DFT-HSE06 run on orthorhombic Pb4AgCs3 [Pmmn, #59] finished: computed energy gap = 0.8 eV
DFT-PBE run on orthorhombic SnO [Pbcm, #57] finished: computed energy gap = 1.9 eV; vs experiment: SnO (P4/nmm): band gap 0.7 eV (indirect, approximate)
HSE06+D3 run on tetragonal CuKF4 [I4/mcm, #140] finished: computed energy gap = 4.3 eV
DFT-HSE06 run on tetragonal AuCsCl3 [P42/n, #86] finished: computed energy gap = 2.4 eV
DFT-HSE06 run on hexagonal Nb2SrO6 [P63/mcm, #193] finished: computed energy gap = 5.2 eV; vs experiment: Nb2SrO6 (P21/c): band gap 4.18 eV (powder, UV-vis diffuse reflectance absorption edge)
DFT-r2SCAN run on cubic RuTi3H8 [Pm-3m, #221] finished: computed energy gap = 0.0 eV
PBE0 run on hexagonal Pb2BaF6 [P-62m, #189] finished: computed energy gap = 5.2 eV
r²SCAN+rVV10 run on trigonal GeAsTe [P-3m1, #164] finished: computed energy gap = 0.0 eV
DFT-HSE06 run on monoclinic IrSeI [C2/m, #12] finished: computed energy gap = 1.6 eV
DFT-PBE run on tetragonal Al4Pt2Li [P4/mmm, #123] finished: computed energy gap = 0.0 eV
HSE06+D3 run on orthorhombic VO [Pmmn, #59] finished: computed energy gap = 3.3 eV
DFT-r2SCAN run on cubic Pt3LuO4 [Pm-3n, #223], no spin finished: computed energy gap = 0.0 eV
vdW-DF3-opt2 run on rhombohedral CdCl2 [R-3m, #166] finished: computed energy gap = 3.3 eV; vs experiment: band gap 6.4 eV (single crystal, near-normal-incidence reflectance)
DFT-HSE06 run on AgAuSe [Fddd] finished: computed energy gap = 0.3 eV
DFT-r2SCAN run on triclinic BiB2O4Br [P-1, #2] finished: computed energy gap = 3.4 eV
DFT-PBE run on cubic CdTe [Pm-3n, #223] finished: computed energy gap = 0.6 eV; vs experiment: CdTe (F-43m): band gap 1.44 eV (298 K)
DFT-HSE06 run on orthorhombic AuLa2NaO4 [C222, #21] finished: computed energy gap = 1.9 eV
r²SCANh run on Sc3AlO6 [R-3] finished: computed energy gap = 6.0 eV
DFT-HSE06 run on cubic Cu3Y3Sb4 [I-43d, #220] finished: computed energy gap = 0.6 eV
DFT-r2SCAN run on LuRhB [I41md] finished: computed energy gap = 0.0 eV
DFT-HSE06 run on monoclinic Ac4Te5S [P21/m, #11] finished: computed energy gap = 1.1 eV
DD-r²SCANH with spin-orbit coupling run on trigonal ZrBi2Rb2Se6 [P-31m, #162] finished: computed energy gap = 1.8 eV
DFT-PBE run on hexagonal AuRb [P63/mmc, #194] finished: computed energy gap = 2.1 eV
r²SCAN+U+rVV10 run on triclinic MoNaCl6 [P-1, #2] finished: computed energy gap = 0.6 eV